Calculations on rhombohedral HoInSe<sub>2</sub> in R-3m with r²SCAN yield a magnetic moment per atom of 0.99 Bohr magnetons per atom.
Calculations on monoclinic Au<sub>3</sub>Co<sub>2</sub>Cu<sub>3</sub> in P2/m with PBEsol yield a magnetic moment per atom of 0.41 Bohr magnetons per atom.
Calculations on trigonal HfSe<sub>6</sub>VZr in P3m1 with LAK yield a magnetic moment per atom of 0.22 Bohr magnetons per atom.
Calculations on MnPtTe in R3m (-1.5% uniaxial strain along [1-100]) with r²SCAN yield a magnetic moment per atom of 0.00 Bohr magnetons per atom.
With PBEsol, we obtain for orthorhombic vanadium ditelluride in Pnnm (in the MnTe<sub>2</sub> lattice) a magnetic moment per atom of 0.00 Bohr magnetons per atom.
With MS-PBEl, we obtain for FeRu4In5 in P4/mmm a magnetic moment per atom of 0.27 Bohr magnetons per atom.
With HLE17, we obtain for trigonal chromium sulfide chloride in P3m1 (at 4 GPa) a magnetic moment per atom of 1.00 Bohr magnetons per atom.
Calculations on tetragonal CoO<sub>6</sub>SbSr<sub>2</sub> in I4/m (in the Sr<sub>2</sub>CoBiO<sub>6</sub> lattice) with BLYP yield a magnetic moment per atom of 0.38 Bohr magnetons per atom.
With PBEsol, we obtain for CoIr2Ge4 in C2/m a magnetic moment per atom of 0.06 Bohr magnetons per atom.
Calculations on tetragonal CuFePt<sub>6</sub> in P4/mmm with PBEsol yield a magnetic moment per atom of 0.49 Bohr magnetons per atom. Experiment gives CuFePt6 (alloy, Pm-3m) a saturation moment per atom of 0.5125 μB (5 K, SQUID magnetization at 5 T).
Calculations on tetragonal CdCoMnSi in P4mm ((100) in-plane biaxial strain of +2.4%) with PBEsol yield a magnetic moment per atom of 0.64 Bohr magnetons per atom.
Calculations on monoclinic Co<sub>4</sub>MnNi in P2/m (in the MnCo<sub>4</sub>Pd lattice) with vdW-DF-cx yield a magnetic moment per atom of 1.78 Bohr magnetons per atom.